Simulation summary

Q: What does vdW-DF give for ScSeF [C2/m, #12] (remark: without LO-TO splitting)?
A: The highest zone-center phonon is 352 cm⁻¹.

Q: What does r2SCAN+SOC give for intermetallic CrIr [Pmma, #51]?
A: The density of states within about 0.2 eV of the Fermi level is 0.856 states/eV per atom and the mean Fermi velocity is 3.688 10⁵ m/s.

Q: What does DFT-PBEsol give for the lithium calcium bismuth oxide LiCa2BiO [P4/mmm, #123]?
A: The bulk modulus is 57 GPa.

Task: estimate the DFT-PBEsol result for intermetallic Ag4Sn [C2/m, #12].
Answer: lowest optical phonon at the zone centre (negative if imaginary) 80.52 cm⁻¹, electron-phonon coupling constant λ 0.297 and electrons' mean free path at 300 K 15.95 nm

Q: What does HSE06+D3(BJ) give for TeS2 [P-3m1, #164]?
A: The computed band gap is 0.68 eV.

Q: What does DFT-r2SCAN give for intermetallic AuZn2 [C2/m, #12]?
A: The density of states within about 0.4 eV of the Fermi level is 0.234 states/eV per atom and the highest zone-centre vibration of the computed cell is 199.2 cm⁻¹.

Q: What does DFT-PBEsol give for CdScAsS [R3m] (remark: without LO-TO splitting)?
A: The highest zone-center phonon is 337 cm⁻¹.

As measured, unstrained MoP (P-6m2) has a volume of 14.35 Å³/atom (diffraction).
Task: estimate the DFT-r2SCAN result for the molybdenum phosphide MoP [P-6m2, #187] ((0001) plane strained biaxially by +1.5%).
Answer: volume 14.7 Å³ per atom

Task: estimate the vdW-DF3-opt2 result for the potassium sodium vanadium oxide KNa2VO4 [I-42m, #121].
Answer: electron effective mass 2.23 electron masses

Task: estimate the DD-r2SCANH result for Cs2SCl6 [Fm-3m, #225].
Answer: computed smallest direct gap 4.236 eV

Experiment gives Sc2O3 (Ia-3) a band gap of 5.7 eV.
Q: What does DFT-HSE06 give for the scandium oxide Sc2O3 [Pbcn, #60]?
A: The computed smallest direct gap is 5.467 eV.

Task: estimate the DFT-r2SCAN result for intermetallic AgIr7 [P4/mmm, #123] ((110) plane strained biaxially by -1%).
Answer: volume 14.4 Å³ per atom

Q: What does rev-vdW-DF2 give for BSe [Fmm2, #42] (remark: without LO-TO splitting)?
A: The highest zone-center phonon is 989 cm⁻¹.

Q: What does DFT (LDA) give for MgCdHgCuO4 [Cm]?
A: The magnetic moment is 0.00 μB per atom.

Q: What does DFT-r2SCAN give for the gallium aluminum nitride GaAl4N5 [I4/m, #87] (+0.5% uniaxial strain parallel to [001])?
A: The volume is 8.5 Å³ per atom.

Task: estimate the DFT-PBEsol result for intermetallic CaAuBi [P63mc, #186] (in the CaAuSb lattice).
Answer: density of states within about 0.2 eV of the Fermi level 0.149 states/eV per atom

Q: What does r2SCAN+D3(BJ) give for Ga2AsSb [P3m1, #156] (+1.2% uniaxial strain parallel to [11-20])?
A: The volume is 25.5 Å³ per atom.

Task: estimate the rMGGAC result for AlTeS [Cmcm, #63] (at 4.5 GPa).
Answer: density of states within about 0.2 eV of the Fermi level 0.183 states/eV per atom

Task: estimate the DFT-HSE06 result for HfPdZn2 [F-43m].
Answer: bulk modulus 131 GPa

Q: What does HSE12s give for intermetallic PdAu [C2/m, #12]?
A: The volume is 16.2 Å³ per atom.

Task: estimate the DFT-HSE06 result for Zr4Al7B [P-6m2].
Answer: computed band gap 0.00 eV

Task: estimate the DFT-PBEsol result for SnCd4Se2Te3 [R3m].
Answer: elastic Debye temperature 213.5 K

Q: What does evGW0@r2SCAN give for PtSn2S3Se3 [P3m1, #156] (at 2 GPa)?
A: The computed band gap is 0.69 eV.

Q: What does GFN1-xTB (tight binding) give for B3N2P [P3m1]?
A: The shear modulus (Hill average) is 221.1 GPa, the Young's modulus (Hill average) is 519.6 GPa, the elastic constant C11 is 554.3 GPa, the elastic constant C12 is 89.74 GPa and the elastic constant C13 is 107.8 GPa.